DFT results

| crystal | symmetry | case | theory | remark | result | expt. |
|---|---|---|---|---|---|---|
| MgZnSe2 | P3m1 | - | DFT (PBEsol) | - | stiffness matrix element C13 36.73 GPa; stiffness matrix element C33 96.26 GPa; stiffness matrix element C44 15.38 GPa; Poisson's ratio νH in the Hill approximation 0.344; polycrystalline longitudinal sound velocity 4.359 km/s; transverse elastic wave velocity in the polycrystal 2.128 km/s | - |
| cubic aluminum arsenide | - | - | DFT-LDA | - | average electron effective mass 0.31 m_0 | electron mass 0.71 m_e (low temperature) |
| LiAsCl6 | R-3 | - | DFT (PBEsol) | doubtful | mean high-frequency relative permittivity 4.488; polarization-averaged long-wavelength refractive index 2.119 | - |
| CdSe (cadmium selenide) | P63/mmc | - | PET-MAD-S 1.6 (machine-learned potential) | - | ΔE relative to the ZB phase 124.1 meV/atom | - |
| B4SbP3 | P-43m | - | DFT (PBEsol) | - | D_calc 4.125 g/cc; average nearest-neighbour interatomic distance 2.016 Å; unit-cell parameter a 4.700 Å; average nearest-neighbor distance around P (CN = 4) 1.994 Å; average nearest-neighbor distance around Sb (CN = 4) 2.170 Å | - |
| Al (aluminum) | Fm-3m | at p = 5 GPa | DFT (PBEsol) | - | unit-cell parameter a 3.942 Å; D_calc 2.925 g/cc; average nearest-neighbour interatomic distance 2.788 Å; minimum first-shell distance around Al 2.788 Å; longest Al bond length in the first coordination shell 2.788 Å; change in cell volume -5.203 % | Al (Fm-3m) at ambient pressure: a = 4.04 Å, density 2.7 g/cm³ (cast) |
| defect chalcopyrite zinc aluminum selenide | - | - | HSE06@PBE | - | calculated min. direct gap 3.218 eV | band gap 3.52 eV (13 K, optical energy gap) |
| NaCl-type strontium sulfide | - | - | GW (G0W0@PBE) | - | calculated bandgap energy 4.05 eV | band gap 4.1 eV |
| cubic zinc telluride | - | under biaxial strain of -1.5% in the (110) plane | DFT (PBE) | - | calculated min. direct gap 1.324 eV | unstrained ZnTe (cubic, F-43m): band gap 2.26 eV (300 K) |
| MgHgSe2 | P-4m2 | using the MgCdSe2 cell parameters | HSE06@PBE | - | calculated min. direct gap 1.507 eV | - |
| L12 ScGa3 | Pm-3m | - | r2SCAN meta-GGA | doubtful | electron-phonon coupling strength λ 0.583 | electron–phonon coupling constant 0.45 (by McMillan's formula, inverted McMillan formula from Tc and the Debye temperature) |
| CuAl2-type AgIn2 | - | under biaxial strain of +1% in the (001) plane | DFT (PBEsol) | - | strain perpendicular to the (001) plane -0.787 % | - |